With LDA, we obtain for NbPtSi2 (P21/m) (at 6 GPa) a N(E) within ~0.2 eV of EF of 0.410 states/eV per atom.
Calculations on Cu2Ni3Sn2 (Cm) with PBE yield a lattice parameter a of 11.07 Å, a cell parameter along the b axis of 3.967 Å, a cell length c of 5.275 Å, a mass density of 8.302 g/cc, an average nearest-neighbor distance of 2.429 Å and a β (conventional cell) of 111.1 deg.
Calculations on a two-dimensional crystal of gallium(II) sulfide (ε_biax = -1.2% in plane) with PBE (remark: without LO-TO splitting) yield a highest optical phonon frequency at Γ of 355 cm-1.
Calculations on W2MoSi6 (C222) (-0.5% uniaxial strain along [001]) with optB88-vdW yield a total energy per atom referenced to zero strain of 0.338 meV atom⁻¹ and a uniaxial tensile stress (negative in compression) of -1.579 GPa.
Calculations on PtPd3Si4 (platinum palladium silicide) (Amm2) with MACE-MPA-0 (machine-learned potential) yield a softest optical mode frequency at q = 0 (negative if unstable) of 82.01 cm-1.
With r2SCAN+rVV10, we obtain for ZrTaTe4 (P-3m1) (-1.5% uniaxial strain along [11-20]) a N(E) within ~0.2 eV of EF of 0.510 states/eV per atom.
Calculations on NbWO4 (niobium tungsten oxide) (Cmmm) with PBEsol+SOC yield a N(E) within ~0.2 eV of EF of 0.491 states/eV per atom.
With PBE, we obtain for Ge1 O8 Zr3 (C2/m) a calculated minimum vertical band gap of 2.151 eV.
Calculations on Sr3CaMn2O6 (strontium calcium manganese oxide) (Cm) with PBE+U yield a V/N of 15.0 A^3/atom.
With PBEsol, we obtain for scandium niobate (P21) a V/N of 10.8 A^3/atom.
With PBEsol, we obtain for ordered Sn0.4Si0.6C (R3m) an enthalpy of formation of 0.31 eV/atom.
With GFN1-xTB (tight binding), we obtain for Bi3Se4 (bismuth selenide) (R-3m) (-0.8% [1-100] uniaxial strain) a V/N of 25.9 A^3/atom. Experiment gives unstrained Bi3Se4 (R-3m) a volume of 29.67 Å³/atom (diffraction).